Simulation summary

[DFT-r2SCAN] PdSn [P-6m2]: E_form = -0.36 eV per atom
[DFT-r2SCAN] KGdPt6B2 [P6/mmm]: ρ_calc = 11.61 g/cm³, energy relative to the most stable decomposition products = 142 meV per atom, atomization energy per atom = 5.67 eV per atom, total density of states (TDOS) at E_F = 0.30 per eV per atom
[DFT-r2SCAN] BaMn2Si2 [I4/mmm]: magnetic moment = 0.00 Bohr magnetons per atom
[DFT-r2SCAN] TlLuF6 [R-3]: magnetic moment = 0.00 Bohr magnetons per atom
[r2SCAN+rVV10] B2O3 [Cmcm], spin-paired calculation: elastic shear modulus = 47.3 GPa, elastic modulus = 113 GPa; vs observed: B2O3 (amorphous): Young's modulus 17 GPa; B2O3 (amorphous, glass): shear modulus 6.7 GPa (ultrasonic)
[DFT-PBEsol] KTaO3 [Ima2], compare: structure: PBEsol equilibrium volume = 15.48 Å^3/atom, PBEsol formation energy = -2.661 eV per atom; vs observed: KTaO3 (Pm-3m): volume 12.69 Å³/atom (298 K, diffraction); KTaO3 (perovskite, Pm-3m): formation enthalpy -1408 kJ/mol, or -2.919 eV/atom (powder, calorimetry)
[DFT-PBEsol] CeAlSi2 [P-3m1]: base-10 logarithm of the Kondo temperature in K = 2.0, probability of the Ce 4f⁰ configuration (Kondo model) = 4 %, energy-averaged 4f-shell hybridization (−3 eV ≤ E − E_F ≤ 0) = 86 meV
[DFT-PBE] Zr3Rh3Sn2Si [P-62m]: ρ_calc = 8.55 g/cm³, energy relative to the most stable decomposition products = 145 meV per atom, atomization energy per atom = 5.92 eV per atom, total density of states (TDOS) at E_F = 1.01 per eV per atom
[DFT-r2SCAN] NaVN2 [Cmce]: calculated band-gap energy = 1.09 eV
[DFT-r2SCAN] CsVBr3 [P63/mmc]: ρ_calc = 4.38 g/cm³, energy relative to the most stable decomposition products = -74 meV per atom, atomization energy per atom = 3.53 eV per atom
[r2SCANh] BaMgSn [P4/nmm]: ρ_calc = 4.67 g/cm³
[r2SCAN+rVV10] LaPtSb [P63mc]: atomic volume = 26.2 Å^3/atom
[DFT-HSE06] Rb2HfO3 [C2/m]: calculated band-gap energy = 5.06 eV
[DFT-r2SCAN] RhPb [P63/mmc]: compression modulus = 125 GPa
[DFT-r2SCAN] Cs2Pt3Se4 [Fmmm]: atomic volume = 29.9 Å^3/atom
[PBE with spin-orbit coupling in second variation] LuCo2 [I41/amd]: orbital moment at the site with the largest magnetic moment (PBE) = 0.094 μ_B
[DFT-PBE] TiCl3 [P63/m]: atomic volume = 36.2 Å^3/atom; vs observed: TiCl3 (R-3): volume 24.04 Å³/atom (diffraction)
[DFT-r2SCAN] Rb3ScP2 [Ibam]: calculated band-gap energy = 1.10 eV
[r2SCAN+D4] β-HfNBr [R-3m]: E_form = -1.95 eV per atom
[r2SCAN+rVV10] Rb2SnTeO6 [P-31c]: E_form = -1.70 eV per atom
[r2SCAN+U] Fe7O8 [P-1]: magnetic moment = 0.40 Bohr magnetons per atom
[r2SCAN+U] Rb3Cr4F12 [R-3]: maximum atomic magnetic moment μ_max = 3.12 μ_B, magnetisation μ_0M = 0.62 T
[DFT-PBE] Pb2HfO4 [C2/c]: calculated direct gap E_g^dir = 2.90 eV
[diffusion Monte Carlo on cohesion (with LDA's fixed nodes)] monoclinic SiAs [C2/m]: DMC cohesive energy = 3.87 eV per atom